Simulation summary

alpha-SnO [P4/nmm], sheet, 4 layers by LDA => VBM depth below vacuum 4.33 eV; vs experiment: SnO (P4/nmm): ionisation energy = 4.65 eV (film, p-type, measured in air, photoelectron spectroscopy in air)
AgLi₂P [P6₃/mmc, No. 194], (0001) surface plane, 7.7-Å-thick slab by r²SCAN => VBM depth below vacuum 2.10 eV
Ga3AlO6 [R3], Sn substituting for Ga (site 2 of 3), 1 in 12 by GGA-PBEsol => length of lattice vector a 5.005 Å, c lattice constant 13.42 Å, average distance from the impurity site to the 6 nearest atoms 2.129 Å, relative change in volume per atom 2.965 %
Hf₅C₂N₃ [R3̄m, No. 166], (100) surface plane, 5.6-Å-thick slab by GGA-PBE => surface energy 3.36 J m-2
CrTiP [P6̄2m, No. 189], (101̄0) surface plane, 11.1-Å-thick slab by GGA-PBE (remark: doubtful) => mean NN distance 2.393 Å, distance between the top and bottom atomic planes of the slab 9.704 Å, minimum distance between any two atoms 2.276 Å
BiCoZr [F4̄3m, No. 216], (110) surface plane, 6.6-Å-thick slab by GGA-PBE => surface energy 1.47 J m-2
Co₂VTiSi₂ [P2₁/m, No. 11] by LDA => minimum distance between any two atoms 2.216 Å
Sc₅YN₆ [P3̄m1, No. 164] by revTPSS => N(E) within ~0.4 eV of EF 0.036 states/eV per atom
Ge₂Sn₃SiN₈ [Pm, No. 6] by SevenNet-l3i5+D3(BJ) (machine-learned potential) => average volume per atom 14.1 Å³/atom
MgCdZn2Se2S2 [Cm] by PET-OMat-S (machine-learned potential) => average volume per atom 24.1 Å³/atom
MgZnO2 [P3m1], (11-20) surface, 8.2 Å film by HSE => VBM depth below vacuum 6.89 eV
Ga₂InP₂As [I4̄m2, No. 119], S-on-As substitution, 1 out of 5 by PBEsol+D3(BJ) => calculated widest gap in the density of states around EF 0.482 eV, calculated gap between the highest occupied and lowest unoccupied levels 0.000 eV
BiSbS₃ [P2₁/m, No. 11], free-standing 2D crystal, 1-layer-thick film by r²SCAN (remark: doubtful) => hole effective mass (harmonic mean over directions) 0.740 m0
Ga5BP6 [P3m1], Si substituting for P (site 3 of 6), 1 in 18 by MS2 (remark: doubtful: it includes the strain energy of another functional's geometry) => substitution energy 1.99 eV
BaPSe₃ [P2₁/c, No. 14], (010) surface plane, 16.3-Å-thick slab by PW91 => work function Φ 4.45 eV
CuNiSi [F4̄3m, No. 216], (110) surface plane, 7.6-Å-thick slab by revPBE => calculated band gap 0.00 eV
Sn₂Sb₂Te₅ [R3m, No. 160] by rev-vdW-DF2 => calculated gap between the highest occupied and lowest unoccupied levels 0.000 eV
Mn3Pd3SiGe2 [P-62m] by WC => net magnetization 1.05 μB/atom
AlInPSb [R3m, No. 160] by r²SCAN => calculated band gap 0.40 eV
Co₂SrAs₂ [I4/mmm, No. 139], neutral Co monovacancy, 25-atom cell, chemical potentials of the pure elements by GGA-PBE (remark: doubtful: it includes the strain energy of another functional's geometry) => formation energy 0.09 eV
AlGa₂In₂As₅ [R3m, No. 160], (112̄0) surface plane, 8.3-Å-thick slab by AM05 => CBM depth below vacuum 3.77 eV
GeS [R3m], (11-20) surface, 15.0 Å film by HSEsol => VBM depth below vacuum 5.07 eV; vs experiment: GeS (orthorhombic layered, Pnma): ionisation energy = 5.74 eV (XPS)
Cd3S2Se [P-3m1] by LDA (remark: doubtful: the average over energy may be far from the value at the Fermi level itself, and can even change the other way) => N(E) within ~0.4 eV of EF 0.242 states/eV per atom
rock-salt MgSe [Fm-3m], (001) surface, 10.9 Å film by rSCAN => calculated band gap 2.61 eV; vs experiment: bulk MgSe (zincblende, F-43m): band gap = 4.0 eV